First-principles data

With PET-MAD-S 1.6 (machine-learned potential), we obtain for a neutral S interstitial in Sc8P3Te3S (R-3m) (30-atom cell, from the pure elements) a defect formation energy of -4.63 eV.
Calculations on the (010) surface of TaNiGe (Pnma) (5.6 Å film) with DFT-LDA yield an E$_{vac}$ − E$_{F}$ of 4.75 eV.
With GGA-PBEsol, we obtain for the (100) facet of orthorhombic KGeNO (Pca2$_{1}$, orthorhombic) (14.4 Å slab) a computed band gap of 2.36 eV.
With GGA-PBEsol, we obtain for the (100) facet of tetragonal U$_{2}$Ni$_{2}$Sn (P4/mbm, tetragonal) (10.0 Å slab) a computed band gap of 0.00 eV. Experimentally, bulk U2Ni2Sn (P4/mbm) has a band gap of 0 eV (a metal, no gap).
Calculations on an isolated sheet of orthorhombic ZrSnS$_{3}$Se (Pmn2$_{1}$, orthorhombic) (3 monolayers) with DFT-LDA (remark: doubtful) yield an E$_{vac}$ − E$_{F}$ of 6.43 eV.
Calculations on the (010) facet of monoclinic Hf$_{2}$NiP (P2$_{1}$/m, monoclinic) (3.6 Å slab) with MS0 yield an E$_{vac}$ − E$_{F}$ of 3.64 eV.
Calculations on Sr2Ni3 (Cmce) with r²SCAN yield a cell length a of 4.993 angstrom, a length of lattice vector b of 10.39 angstrom, a lattice parameter c of 7.723 angstrom, a density of 5.823 g cm⁻³, a mean nearest-neighbor separation of 2.673 angstrom and a shortest interatomic distance of 2.446 angstrom.
Calculations on monoclinic HfSeTe (C2/m, monoclinic) with DFT-LDA yield a near-Fermi-level density of states (DOS, window half-width ≈ 0.2 eV) of 0.140 states/eV per atom.
Calculations on Bi$_{W}$ in monoclinic SrWO$_{4}$ (C2/c, monoclinic) (1 out of 4) with HSE yield a computed largest eigenvalue gap in the neighborhood of the Fermi level of 2.925 eV, a computed energy separation between the highest filled and lowest empty states of 0.118 eV, a net magnetic moment of the simulation cell (spin only) of 1 μB and a maximum atom-resolved spin moment of 0.397 μB.
With r²SCAN, we obtain for HfZr3Pt4Al2Bi2 (C2) a formation energy from the elements of -1.03 eV atom⁻¹.
With HSEsol, we obtain for the (100) surface of LiSrBi (Pnma) (16.2 Å film) (remark: doubtful: it includes the strain energy of another functional's geometry) a specific surface energy of 0.85 J/m^2.
Calculations on monoclinic Mg$_{6}$Zn$_{3}$HgS$_{2}$Te$_{8}$ (Cm, monoclinic) with PET-MAD-S 1.6+D3(BJ) (machine-learned potential) yield a bulk modulus K of 42 GPa.
With HSE, we obtain for monoclinic ordered Cd$_{0.5}$Zn$_{0.5}$Se (C2, monoclinic) a computed largest eigenvalue gap in the neighborhood of the Fermi level of 1.841 eV and a computed energy separation between the highest filled and lowest empty states of 1.841 eV. When Cd0.5Zn0.5Se (alloy, F-43m) is measured, the band gap is 2.1 eV (experimental value quoted from Adachi's 2009 compilation).
With GGA-PBEsol, we obtain for neutral Cr$_{Pt}$ (site 3 of 5) in tetragonal MoCrPt$_{14}$ (P4/mmm, tetragonal) (32-atom cell, μ$_{i}$ = μ$_{i}$(pure element)) a defect formation energy of -0.45 eV.
Calculations on the (10$\bar{1}$0) facet of hexagonal TaCrAlC (P6$_{3}$mc, hexagonal) (5.1 Å slab) with r²SCAN yield a mean nearest-neighbor separation of 2.188 angstrom, a distance between the top and bottom atomic planes of the slab of 5.983 angstrom and a shortest interatomic distance of 1.980 angstrom.
With r2SCAN+SOC, we obtain for neutral Al$_{Mg}$ (site 2 of 2) in tetragonal Mg$_{3}$Ag$_{12}$Al (P4/mmm, tetragonal) (supercell of 32 atoms) a near-Fermi-level density of states (DOS, window half-width ≈ 0.4 eV) of 0.297 states/eV per atom.